Computed values

HSE06@PBE run on ordered PbMo0.5W0.5O4 (I-4), neutral O-site vacancy (V_O) (next to 1 W), 24-atom simulation cell finished: calculated maximum gap around the Fermi energy = 1.971 eV, calculated HOMO-LUMO energy gap ΔEHL = 1.925 eV
PBE run on MgPb2S2Se (C2/m) finished: calculated maximum gap around the Fermi energy = 0.543 eV, calculated HOMO-LUMO energy gap ΔEHL = 0.543 eV
revPBE+D3(BJ) run on SbI3 (P-31m) finished: calculated maximum gap around the Fermi energy = 1.769 eV, calculated HOMO-LUMO energy gap ΔEHL = 1.769 eV [lab value: SbI3 (R-3): band gap = 2.2 eV]
r2SCAN+D3(BJ) run on B1 GaN finished: calculated maximum gap around the Fermi energy = 0.873 eV, calculated HOMO-LUMO energy gap ΔEHL = 0.873 eV [lab value: GaN (wurtzite, P63mc): band gap = 3.44 eV (300 K)]
LAK run on MgCr2O4 (I41/amd), Ag substituting for Mg, 1 in 4 finished: calculated maximum gap around the Fermi energy = 2.553 eV, calculated HOMO-LUMO energy gap ΔEHL = 0.000 eV [lab value: MgCr2O4 (Fd-3m): band gap = 2.98 eV (nanostructure)]
PBE+D3(BJ) run on ordered InSe0.5S0.5 (P3m1) finished: calculated maximum gap around the Fermi energy = 0.511 eV, calculated HOMO-LUMO energy gap ΔEHL = 0.511 eV
PBE+D3(BJ) run on ordered WS1.5Se0.5 (P3m1), S-site P (P_S) (site 3 of 3), 1 in every 12 substituted finished: calculated maximum gap around the Fermi energy = 0.633 eV, calculated HOMO-LUMO energy gap ΔEHL = 0.000 eV
LDA run on ordered Ge0.7Si0.3 (Cm), Ge-site P (P_Ge) (site 1 of 7), 1 in every 21 substituted finished: calculated maximum gap around the Fermi energy = 0.240 eV, calculated HOMO-LUMO energy gap ΔEHL = 0.000 eV
HSE06@PBE run on inverse spinel Ga2MgO4 (Imma), Ga-site In (In_Ga) (6-fold site), 1 in every 8 substituted finished: calculated maximum gap around the Fermi energy = 4.160 eV, calculated HOMO-LUMO energy gap ΔEHL = 4.160 eV
PBEsol0 run on ordered Sn0.25Ge0.25Si0.5O2 (Cmm2), O-site H (H_O) (next to 1 Ge, 1 Si and 1 Sn), 6.25% H doping finished: calculated maximum gap around the Fermi energy = 3.221 eV, calculated HOMO-LUMO energy gap ΔEHL = 0.000 eV
HSE06@PBE run on InGa3O6 (Cm), neutral O vacancy (site 4 of 6), 30-atom cell finished: calculated maximum gap around the Fermi energy = 1.358 eV, calculated HOMO-LUMO energy gap ΔEHL = 1.358 eV [lab value: In0.5Ga1.5O3 (alloy, monoclinic beta-Ga2O3 type (dominant), C2/m): band gap = 4.55 eV (film)]
LDA run on YSc3InN5 (R3m), S substituting for N (site 5 of 5), 1 in 20 finished: calculated maximum gap around the Fermi energy = 0.402 eV, calculated HOMO-LUMO energy gap ΔEHL = 0.000 eV
HSE06@PBE run on Zn6S2Se3Te (P3m1), neutral antisite Se on the S sublattice (Se_S) (site 2 of 2), 36-atom simulation cell (remark: doubtful) finished: calculated maximum gap around the Fermi energy = 1.264 eV
LDA run on spinel Rh2MgO4 finished: calculated maximum gap around the Fermi energy = 0.965 eV, calculated HOMO-LUMO energy gap ΔEHL = 0.965 eV
PBEsol run on ordered Mg0.25Zn0.75O (P3m1) finished: calculated maximum gap around the Fermi energy = 1.068 eV, calculated HOMO-LUMO energy gap ΔEHL = 1.068 eV [lab value: Mg0.25Zn0.75O (alloy, wurtzite, P63mc): band gap = 3.8 eV (film, 300 K, optical absorption)]
LDA run on ScGe2SbTe5 (P3m1), Br substituting for Te (next to 3 Sc), 1 in 20 finished: calculated maximum gap around the Fermi energy = 0.562 eV, calculated HOMO-LUMO energy gap ΔEHL = 0.000 eV
PBE run on YLaO3 (P3m1), neutral La-site vacancy (V_La), 30-atom simulation cell finished: calculated maximum gap around the Fermi energy = 4.143 eV, calculated HOMO-LUMO energy gap ΔEHL = 0.000 eV
PBE run on FeAlBi2O6 (R3) (remark: not the ground state) finished: calculated maximum gap around the Fermi energy = 1.076 eV, calculated HOMO-LUMO energy gap ΔEHL = 1.076 eV
PW91 run on CuLa3GeSe7 (P63), Se-site P (P_Se) (site 1 of 3), 1 in every 14 substituted finished: calculated maximum gap around the Fermi energy = 1.187 eV, calculated HOMO-LUMO energy gap ΔEHL = 0.000 eV [lab value: undoped CuLa3GeSe7 (hexagonal, P63): band gap = 2.0 eV (approximate value)]
PBE run on NaKGeF6 (F-43m) finished: calculated maximum gap around the Fermi energy = 5.694 eV, calculated HOMO-LUMO energy gap ΔEHL = 5.694 eV
HSE06@PBE run on ordered Cd0.5Zn0.5Te (P3m1), neutral Te-site vacancy (V_Te) (next to 1 Cd and 3 Zn), 36-atom simulation cell finished: calculated maximum gap around the Fermi energy = 1.915 eV, calculated HOMO-LUMO energy gap ΔEHL = 1.915 eV
HSE06@PBE run on orthorhombic MgGeN2 (Pna21) finished: calculated maximum gap around the Fermi energy = 4.077 eV, calculated HOMO-LUMO energy gap ΔEHL = 4.077 eV [lab value: MgGeN2 (Pna21): band gap = 4.28 eV (film, optical transmittance)]
B3LYP run on ScAlN2 (P3m1) finished: calculated maximum gap around the Fermi energy = 5.011 eV, calculated HOMO-LUMO energy gap ΔEHL = 5.011 eV
PBE run on Li4H3ZnN3 (Imm2) finished: calculated maximum gap around the Fermi energy = 2.034 eV, calculated HOMO-LUMO energy gap ΔEHL = 2.034 eV
HSE06@PBE run on θ-Al2O3 (C2/m) finished: calculated maximum gap around the Fermi energy = 6.285 eV, calculated HOMO-LUMO energy gap ΔEHL = 6.285 eV [lab value: band gap = 7.4 eV (θ)]
LDA run on Zn5CdS6 (P3m1) finished: calculated maximum gap around the Fermi energy = 1.681 eV, calculated HOMO-LUMO energy gap ΔEHL = 1.681 eV
PBE run on ordered Ge0.25Si0.75O2 (Cmmm), neutral Li interstitial (Li_i), 24-atom simulation cell finished: calculated maximum gap around the Fermi energy = 3.562 eV, calculated HOMO-LUMO energy gap ΔEHL = 0.000 eV
mBJ run on MgO (Pm-3n), neutral O-site vacancy (V_O), 24-atom simulation cell finished: calculated maximum gap around the Fermi energy = 3.551 eV, calculated HOMO-LUMO energy gap ΔEHL = 3.551 eV [lab value: undoped MgO (Fm-3m): band gap = 7.67 eV (ground-state structure, not zinc-blende)]
PBE run on ordered Ge0.5Si0.5O2 (P21), neutral O-site vacancy (V_O) (site 1 of 4), 24-atom simulation cell finished: calculated maximum gap around the Fermi energy = 3.961 eV, calculated HOMO-LUMO energy gap ΔEHL = 3.961 eV
HSE06 run on ScGaGeSiO7 (P1) finished: calculated maximum gap around the Fermi energy = 5.826 eV, calculated HOMO-LUMO energy gap ΔEHL = 5.826 eV
PBEsol run on Al2ZnSe4 (I-4) finished: calculated maximum gap around the Fermi energy = 2.059 eV, calculated HOMO-LUMO energy gap ΔEHL = 2.059 eV [lab value: band gap = 3.52 eV (13 K, optical energy gap)]
r2SCAN+D3(BJ) run on AgSbO3 (Fd-3m) finished: calculated maximum gap around the Fermi energy = 0.997 eV, calculated HOMO-LUMO energy gap ΔEHL = 0.997 eV [lab value: optical gap = 2.3 eV (at room temperature, by spectroscopic ellipsometry, on a polished pressed pellet)]